Simulation summary

Compound; Space group; experiment; Method; Result
zinc-blende BP; F-43m; thermal conductivity 490 W/(m K), thermal conductivity 350 W/(m K) (300 K); r2SCAN; "lattice thermal conductivity κa at room temperature from r2SCAN BTE calculations 469.91 W/mK; phonon thermal conductivity along b at room temperature from r²SCAN Boltzmann transport calculations 469.91 W/mK; c-axis phonon thermal conductivity κph at room temperature (Boltzmann transport equation, r²SCAN meta-GGA) 469.91 W/mK; phonon mean-free-path at a normalised accumulated thermal conductivity of 0.5 at room temperature (Peierls–Boltzmann equation, r²SCAN) 632.1 nm; isotope-pure κph at room temperature, averaged over directions (BTE, r2SCAN) 523.36 W/mK; Γ_4ph/Γ_total of heat-carrying phonons at room temperature (r2SCAN, BTE) 2.0 %"
Ca₂Ge₃O₈; C2/m, #12; -; r2SCAN; "lattice thermal conductivity κa at room temperature from r2SCAN BTE calculations 7.33 W/mK; phonon thermal conductivity along b at room temperature from r²SCAN Boltzmann transport calculations 6.06 W/mK; c-axis phonon thermal conductivity κph at room temperature (Boltzmann transport equation, r²SCAN meta-GGA) 9.94 W/mK; phonon mean-free-path at a normalised accumulated thermal conductivity of 0.5 at room temperature (Peierls–Boltzmann equation, r²SCAN) 42.2 nm; isotope-pure κph at room temperature, averaged over directions (BTE, r2SCAN) 7.62 W/mK; Γ_4ph/Γ_total of heat-carrying phonons at room temperature (r2SCAN, BTE) 6.9 %"
SrPo; Fm-3m; -; r2SCAN; "lattice thermal conductivity κa at room temperature from r2SCAN BTE calculations 6.28 W/mK; phonon thermal conductivity along b at room temperature from r²SCAN Boltzmann transport calculations 6.28 W/mK; c-axis phonon thermal conductivity κph at room temperature (Boltzmann transport equation, r²SCAN meta-GGA) 6.28 W/mK; phonon mean-free-path at a normalised accumulated thermal conductivity of 0.5 at room temperature (Peierls–Boltzmann equation, r²SCAN) 31.1 nm; isotope-pure κph at room temperature, averaged over directions (BTE, r2SCAN) 6.29 W/mK; 4-phonon to total scattering rate ratio τ_4ph⁻¹/τ_tot⁻¹ for heat-carrying modes at room temperature (r2SCAN) 14.9 %"
Mg5ZnO6; C2/m; -; r2SCAN; "lattice thermal conductivity κa at room temperature from r2SCAN BTE calculations 18.86 W/mK; phonon thermal conductivity along b at room temperature from r²SCAN Boltzmann transport calculations 17.76 W/mK; c-axis phonon thermal conductivity κph at room temperature (Boltzmann transport equation, r²SCAN meta-GGA) 18.48 W/mK; phonon mean-free-path at a normalised accumulated thermal conductivity of 0.5 at room temperature (Peierls–Boltzmann equation, r²SCAN) 75.3 nm; isotope-pure κph at room temperature, averaged over directions (BTE, r2SCAN) 18.89 W/mK; Γ_4ph/Γ_total of heat-carrying phonons at room temperature (r2SCAN, BTE) 7.7 %"
wurtzite AlN; P63mc; thermal conductivity 260 W/(m K) (ceramic, >99.8% purity), thermal conductivity 285 W/(m K) (300 K); r2SCAN; "lattice thermal conductivity κa at room temperature from r2SCAN BTE calculations 349.62 W/mK; phonon thermal conductivity along b at room temperature from r²SCAN Boltzmann transport calculations 349.62 W/mK; c-axis phonon thermal conductivity κph at room temperature (Boltzmann transport equation, r²SCAN meta-GGA) 311.57 W/mK; phonon mean-free-path at a normalised accumulated thermal conductivity of 0.5 at room temperature (Peierls–Boltzmann equation, r²SCAN) 273.1 nm; isotope-pure κph at room temperature, averaged over directions (BTE, r2SCAN) 337.26 W/mK; Γ_4ph/Γ_total of heat-carrying phonons at room temperature (r2SCAN, BTE) 2.0 %"
GeS; Cmcm, #63; GeS (Pnma): thermal conductivity 2 W/(m K) (single crystal, 298 K, approximate); r2SCAN+D4; "lattice thermal conductivity κa at room temperature from r2SCAN BTE calculations 14.54 W/mK; phonon thermal conductivity along b at room temperature from r²SCAN Boltzmann transport calculations 1.11 W/mK; c-axis phonon thermal conductivity κph at room temperature (Boltzmann transport equation, r²SCAN meta-GGA) 9.97 W/mK; Γ_4ph/Γ_total of heat-carrying phonons at room temperature (r2SCAN, BTE) 34.2 %; phonon mean-free-path at a normalised accumulated thermal conductivity of 0.5 at room temperature (Peierls–Boltzmann equation, r²SCAN) 28.9 nm; isotope-pure κph at room temperature, averaged over directions (BTE, r2SCAN) 8.90 W/mK"
hexagonal GaInO₃; -; -; r2SCAN; "lattice thermal conductivity κa at room temperature from r2SCAN BTE calculations 24.00 W/mK; phonon thermal conductivity along b at room temperature from r²SCAN Boltzmann transport calculations 24.00 W/mK; c-axis phonon thermal conductivity κph at room temperature (Boltzmann transport equation, r²SCAN meta-GGA) 21.97 W/mK; phonon mean-free-path at a normalised accumulated thermal conductivity of 0.5 at room temperature (Peierls–Boltzmann equation, r²SCAN) 108.2 nm; isotope-pure κph at room temperature, averaged over directions (BTE, r2SCAN) 23.43 W/mK; Γ_4ph/Γ_total of heat-carrying phonons at room temperature (r2SCAN, BTE) 4.0 %"
Al₄CdSSb₄; R3m, #160; -; r2SCAN; "lattice thermal conductivity κa at room temperature from r2SCAN BTE calculations 14.77 W/mK; phonon thermal conductivity along b at room temperature from r²SCAN Boltzmann transport calculations 14.77 W/mK; c-axis phonon thermal conductivity κph at room temperature (Boltzmann transport equation, r²SCAN meta-GGA) 7.54 W/mK; phonon mean-free-path at a normalised accumulated thermal conductivity of 0.5 at room temperature (Peierls–Boltzmann equation, r²SCAN) 87.9 nm; isotope-pure κph at room temperature, averaged over directions (BTE, r2SCAN) 12.65 W/mK; Γ_4ph/Γ_total of heat-carrying phonons at room temperature (r2SCAN, BTE) 20.7 %"